First-principles data

| compound | space group | system | experiment | theory | remark | result |
|---|---|---|---|---|---|---|
| cubic Sc4CuRu3 intermetallic | Im-3m, no. 229 | - | - | PET-OMAD-S (machine-learned potential) | - | shear modulus (Hill average) 53.07 GPa; Young's modulus (Hill average) 139.9 GPa; highest zone-centre vibration of the computed cell 272.9 cm⁻¹; energy of mixing from ScRu and ScCu in the Pm-3m structure -54.56 meV/atom; Poisson's ratio (Hill average) 0.318; longitudinal speed of sound in a polycrystal 5.295 km/s |
| cubic RbTaF6 (rubidium tantalum fluoride) | Fm-3m, no. 225 | +3% uniaxial strain along [111], other dimensions held | - | GGA-PBEsol | without LO-TO splitting | highest zone-center phonon frequency 676 cm-1 |
| tetragonal BaMg2Cu2 intermetallic | I4/mmm, no. 139 | +1.5% uniaxial strain along [001] | - | DFT-LDA | - | density of states within about 0.2 eV of the Fermi level 0.554 states/eV per atom; uniaxial stress, positive in tension 0.540 GPa |
| tetragonal FrCs2TaO4 (francium cesium tantalum oxide) | I-42m, no. 121 | - | - | GGA-PBEsol | - | formation energy -2.21 eV/atom |
| wolframite-type MgMoO4 | - | -1.2% biaxial strain in the (001) plane | - | r²SCAN | without LO-TO splitting | highest zone-center phonon frequency 914 cm-1 |
| BaSrCa2Zn | P4/mmm | - | - | PET-OMat-S (machine-learned potential) | - | lowest optical phonon at the zone centre (negative if imaginary) 23.41 cm⁻¹ |
| orthorhombic LiTiNO | Pmmn, no. 59 | - | - | HSE | - | computed band gap 2.16 eV |
| CaMg5As4 | P-3m1 | -3% biaxial strain in the (10-10) plane | - | r2SCAN-L | - | energy relative to the unstrained cell 13.41 meV/atom; mean in-plane stress, positive in tension -3.545 GPa |
| trigonal NbTi5C6 (niobium titanium carbide) | P-3m1, no. 164 | +3% uniaxial strain along [0001] | - | PET-MAD-S 1.6 (machine-learned potential) | without LO-TO splitting | highest zone-center phonon frequency 690 cm-1 |
| orthorhombic MnIr5 intermetallic | Cmmm, no. 65 | - | - | r2SCAN+SOC | - | density of states within about 0.2 eV of the Fermi level 0.829 states/eV per atom; largest spin moment on one atom 3.438 μB; largest orbital moment on one atom, in size 0.108 μB |
| trigonal IrAg2CuAl4 intermetallic | P3m1, no. 156 | - | - | r²SCAN | - | lattice constant a 4.221 Å; lattice constant c 8.139 Å; density 7.661 g/cm³; mean distance to the nearest neighbour 2.548 Å; shortest distance from Cu to its first shell of neighbours 2.437 Å; longest distance from Cu to its first shell of neighbours 2.872 Å |
| tetragonal HfRh2Cu intermetallic | P4/mmm, no. 123 | - | - | SCAN | doubtful: it includes the strain energy of another functional's geometry | formation energy -0.73 eV/atom |
| rhombohedral Zr2Ir3Cd2 intermetallic | R-3m, no. 166 | -2.4% uniaxial strain along [1-100] | - | rMS-RPBEl | - | computed band gap 0.00 eV |
| monoclinic Sc2Te3 (scandium telluride) | P21/m, no. 11 | - | - | PET-OMat-S (machine-learned potential) | - | bulk modulus 30 GPa |
| tetragonal Cu2GaAlSe4 (copper gallium aluminum selenide) | I-42m, no. 121 | - | - | GGA-PBEsol | without LO-TO splitting | highest zone-center phonon frequency 359 cm-1 |
| MgZnGeSe2S2 | C2 | - | - | HSE | - | computed band gap 2.77 eV |
| orthorhombic LaTlOSe2 | Aem2, no. 39 | - | - | HSE | - | volume 23.7 Å³/atom |
| orthorhombic BaTiO3 | - | +4.5% shear strain between [010] and [001] | unstrained BaTiO3 (orthorhombic, Amm2): refractive index = 2.395 (at 589 nm, least principal value) | r²SCAN | - | long-wavelength refractive index (mean over directions) 2.316 |
| hexagonal HfCuGa intermetallic | P-6m2, no. 187 | - | - | GGA-PBEsol | - | elastic constant C33 191.2 GPa; elastic constant C44 103.8 GPa; Drude plasma energy (mean over directions) 2.912 eV; Drude plasma energy (in the basal plane) 3.227 eV; Drude plasma energy (along c) 2.148 eV; resistivity times mean free path, ρλ (mean over directions) 29.87 10⁻¹⁶ Ω m² |
| orthorhombic GaAl2P3 (gallium aluminum phosphide) | Imm2, no. 44 | - | - | PET-OMat-S+D3(BJ) (machine-learned potential) | - | mean lattice thermal conductivity at 300 K 40.88 W/(m K); mean lattice thermal conductivity at 300 K with a single isotope of each element 41.79 W/(m K) |
| hexagonal Zr3IrRh2Zn3 intermetallic | P-62m, no. 189 | - | - | r²SCAN | - | density 9.544 g/cm³; mean distance to the nearest neighbour 2.661 Å; lattice constant a 7.186 Å; lattice constant c 3.376 Å; mean distance from the Rh site to its 9 nearest neighbours 2.735 Å |
| rhombohedral CdSn2As2 (cadmium tin arsenide) | R-3m, no. 166 | +4.5% shear strain between [11-20] and [1-100] | - | HSE | - | computed band gap 0.00 eV |
| tetragonal LiGaO2 (lithium gallium oxide) | I-42d, no. 122 | - | LiGaO2 (Pna21): electronic permittivity = 3.05 (along a), refractive index = 1.7311 (single crystal, at 620 nm, least principal value) | r2SCAN+D3(BJ) | - | lowest optical phonon at the zone centre (negative if imaginary) 211.1 cm⁻¹; mean electronic relative permittivity 3.133; long-wavelength refractive index (mean over directions) 1.770; birefringence (extraordinary less ordinary index) 0.044 |
| tetragonal Ba2Cu2CoO2S2 | I4/mmm, no. 139 | - | - | DFT-LDA | - | net magnetic moment 0.21 μB/atom |